How well do first-principles methods describe pekovite (SrSi2B2O8)?

Volume. Measurements give 11.08 Å³/atom (diffraction). Calculations give 10.93 Å³/atom with r2SCAN+rVV10 and 11.12 Å³/atom with r2SCAN.